Calculated properties

manganese iron boride MnFe3B4 (Pmm2)
functional: MS-B86bl
net magnetic moment: 0.94 μB per atom

TiO2 (P63/mmc)
functional: DFT (PBEsol)
theoretical band gap: 3.30 eV
experiment: TiO2 (TiO2(B)): band gap = 3.0 eV (n-type)

Hf2ZrCo (Cmc21), -0.8% uniaxial strain along [100]
functional: HISS
volume: 19.6 Å³ per atom

B2Al2NP3 (P3m1), uniaxially strained by -0.5% along [11-20]
functional: DFT (PBEsol)
density of states within about 0.2 eV of the Fermi level: 0.146 states/eV per atom
energy relative to the unstrained cell: 0.234 meV/atom
uniaxial stress, positive in tension: -1.118 GPa

Ru-Mo-Ni compound Ru3Mo3Ni2 (P4mm), lattice parameters set to W3Mo3Ni2 values
functional: WC
density of states within about 0.2 eV of the Fermi level: 0.787 states/eV per atom

Li2ZnSiTe4 (P1)
functional: DFT (PBEsol)
formation energy: -0.40 eV per atom

HfTaCN (P3m1)
functional: DFT (r2SCAN)
density: 13.45 g/cm³
mean distance to the nearest neighbour: 2.245 Å
lattice constant a: 3.106 Å
lattice constant c: 11.39 Å
mean distance from the Ta site to its 6 nearest neighbours: 2.259 Å

magnesium cadmium zinc oxide MgCd2Zn2O5 (I-4m2), under biaxial strain of +0.8% in the (001) plane
functional: MACE-MPA-0 (machine-learned potential)
energy relative to the unstrained cell: 0.427 meV/atom
mean in-plane stress, positive in tension: 0.602 GPa

ruthenium telluride Ru2Te (P6_3/mmc)
functional: DFT (PBEsol)
formation energy: 0.37 eV per atom

FrRbNaSb (P-3m1)
functional: DFT (PBEsol)
remark: without LO-TO splitting
highest zone-center phonon frequency: 137 cm⁻¹

lead gold zinc phosphide Pb3Au2Zn2P4 (P-3m1)
functional: DFT (r2SCAN)
reflectance at 589 nm: 53.30 %
refractive index at 589 nm: 4.430
extinction coefficient at 589 nm: 2.908
refractive index at 193 nm: 1.092
extinction coefficient at 193 nm: 2.062

tin lead magnesium selenide Sn4PbMgSe6 (C2/m)
functional: hybrid DFT (HSE06)
theoretical smallest direct gap: 0.752 eV
median energy of the optical transitions: 2.669 eV

Hf2AlN (R3m)
functional: PET-OMAD-S (machine-learned potential)
volume: 15.5 Å³ per atom

Fe4Ir (I4/m)
functional: DFT (PBEsol)
net magnetic moment: 2.05 μB per atom

Fe2S3 (iron sesquisulfide) (P-31c)
functional: PBEsol+SOC
density of states within about 0.4 eV of the Fermi level: 0.933 states/eV per atom
largest spin moment on one atom: 0.834 μB
largest orbital moment on one atom, in size: 0.074 μB
energy relative to the C2/m structure: -136.3 meV/atom

palmierite-type Ba3Nb2O8, external pressure of 1.5 GPa
functional: MS1
volume: 17.3 Å³ per atom
experiment: Ba3Nb2O8 (R-3m) at ambient pressure: volume = 17.29 Å³/atom (diffraction)

cobalt platinum nickel silicide CoPt2Ni3Si6 (P4mm)
functional: MACE-MPA-0 (machine-learned potential)
volume: 12.7 Å³ per atom

cesium titanium iodide CsTiI3 (P6_3/mmc), under biaxial strain of +2% in the (10-10) plane
functional: DFT (PBEsol)
density of states within about 0.2 eV of the Fermi level: 0.890 states/eV per atom
spin polarisation near the Fermi level: 83.89 %
largest spin moment on one atom: 1.069 μB
energy relative to the unstrained cell: 3.028 meV/atom
mean in-plane stress, positive in tension: 0.517 GPa

CuHSe (Ama2)
functional: DFT (PBEsol)
extinction coefficient at 193 nm: 1.774

CoCuSn (I4mm), at 8 GPa
functional: DFT (LDA)
density of states within about 0.2 eV of the Fermi level: 0.683 states/eV per atom
mean Fermi velocity: 3.642 10⁵ m/s
spin polarisation near the Fermi level: -29.68 %
largest spin moment on one atom: 0.603 μB

Cr5Te6Se2 (C2/m)
functional: DFT (r2SCAN)
remark: doubtful: it includes the strain energy of another functional's geometry
formation energy: -0.51 eV per atom

potassium scandium hydride K2ScH5 (P4/mmm), lattice parameters set to K2AlH5 values
functional: hybrid DFT (HSE06)
theoretical smallest direct gap: 3.360 eV
shear modulus (Hill average): 15.39 GPa
Young's modulus (Hill average): 40.16 GPa
elastic constant C11: 54.37 GPa
elastic constant C12: 10.60 GPa
elastic constant C13: 21.66 GPa

vanadium nickel silicide VNi2Si3 (Fmmm)
functional: PBEsol+SOC
remark: doubtful: it includes the strain energy of another functional's geometry
energy relative to the P-4m2 order: 51.77 meV/atom

scandium indium telluride Sc5InTe4 (I4/m), external pressure of 0.5 GPa
functional: DFT (LDA)
density of states within about 0.2 eV of the Fermi level: 0.527 states/eV per atom